First-principles data

Ru2CuAl6 (space group C2/m) (+2.4% uniaxial strain along [100]) was studied in AM05, where its density of states N(E) averaged over approximately EF ± 0.2 eV equals 0.218 states/eV per atom.
AgCu2Bi4 (space group R-3m) (at 3 GPa) was studied in DFT (r2SCAN), where its atomic volume equals 24 A^3/atom.
NiPt3Te4 (space group Fmmm) (+2% (001) biaxial strain) was studied in DFT-PBEsol, where its atomic volume equals 26 A^3/atom.
Pb5MgSe3Te3 (space group P3m1) (-3% biaxial strain in the (11-20) plane) was studied in hybrid DFT (HSE06), where its out-of-plane strain ε⊥ for the (11-20) orientation equals 2.914 %.
Within DFT (LDA), Sr3RuFe2O9 (space group P-3m1) is found to have a density of states N(E) averaged over approximately EF ± 0.4 eV of 0.501 states/eV per atom, a spin polarization near EF of 18.33 % and a highest spin magnetic moment among all atomic sites of 2.777 μB.
Within hybrid DFT (HSE06), Sr2AuAsO6 (space group C2/m) is found to have a calculated energy gap of 3.3 eV.
AgAu2InSn2 (space group P-4m2) was studied in hybrid DFT (HSE06), where its density of states N(E) averaged over approximately EF ± 0.2 eV equals 0.265 states/eV per atom.
Within DFT (r2SCAN), BaNiSn3 (space group I4mm) is found to have a density of states N(E) averaged over approximately EF ± 0.2 eV of 0.364 states/eV per atom.
Rh2CoSn (space group I4/mmm) was studied in MVS, where its magnetic moment per atom equals 0.7 μB/atom. Measurements on it find a saturation moment per atom of 0.61 μB.
Within DFT (r2SCAN), Hg2MgO3 (space group Cmc21) is found to have an atomic volume of 16 A^3/atom.
Within TASK, ordered Al0.625Ga0.375N (space group C222) (uniaxial ε_[100] = +1.5%, ε⊥ = 0) is found to have a conduction-band effective mass of 0.37 m0.
Within HSEsol, SbAs5S3Se6 (space group Cm) is found to have a calculated direct band gap of 0.984 eV.
Fe2Al3 (space group P-3m1) (in the unit cell of Fe2Ga3) was studied in hybrid DFT (HSE06), where its magnetic moment per atom equals 0.9 μB/atom.
Within MACE-MPA-0 (machine-learned potential), ZrNb2SiC4 (space group P3m1) is found to have a bulk modulus B0 of 160 GPa.
A sheet of WMoS3Te (+3.2% biaxial strain in its plane) was studied in optB88-vdW, where its hole effective mass (harmonic mean over directions) equals 1.615 m0.
Within PBEsol+U, MnPbSb2O8 (space group Cmmm) is found to have a density of states N(E) averaged over approximately EF ± 0.4 eV of 0.185 states/eV per atom, a spin polarization near EF of 20.91 % and a highest spin magnetic moment among all atomic sites of 3.883 μB.
Within MACE-MPA-0 (machine-learned potential), Cd3Be5S4Se4 (space group P3m1) (under 8 GPa) is found to have an atomic volume of 18 A^3/atom.
Within DFT (r2SCAN), Cr5Te4 (space group I4/m) (remark: doubtful) is found to have a magnetic moment per atom of 0.2 μB/atom.
WMoRu5Ag (space group Amm2) was studied in DFT (r2SCAN), where its lattice constant a equals 4.383 angstrom, its b lattice parameter equals 5.536 angstrom, its unit-cell edge length c equals 9.481 angstrom, its theoretical density equals 12.89 g cm⁻³, its avg. NN distance rNN equals 2.678 angstrom and its minimum first-shell coordination distance d_min of Ru equals 2.643 angstrom.
Within hybrid DFT (HSE06), Zn3Pb2S4Se (space group I-4m2) is found to have a calculated energy gap of 0.5 eV.
Within DFT-PBEsol, TiNb4 (space group C2/m) (ε_[100] = -1.6%, uniaxial) is found to have a density of states N(E) averaged over approximately EF ± 0.2 eV of 1.522 states/eV per atom, a strain energy per atom of 1.795 meV per atom and a σ (uniaxial, tension positive) of -1.738 GPa.
TiMoN2 (space group P63/mmc) (shear strain of +0.75% between the [1-100] and [0001] directions) was studied in DFT (r2SCAN), where its density of states N(E) averaged over approximately EF ± 0.2 eV equals 0.424 states/eV per atom, its strain energy per atom equals 0.387 meV per atom and its shear stress τ equals 1.656 GPa.
Within r²SCAN+rVV10, Ni5GaSe2 (space group I4/mmm) (-1% (001) biaxial strain) is found to have a calculated energy gap of 0.0 eV.
Within DFT (r2SCAN), Sc3Ir2Zn (space group P4/mmm) is found to have an atomic volume of 17 A^3/atom.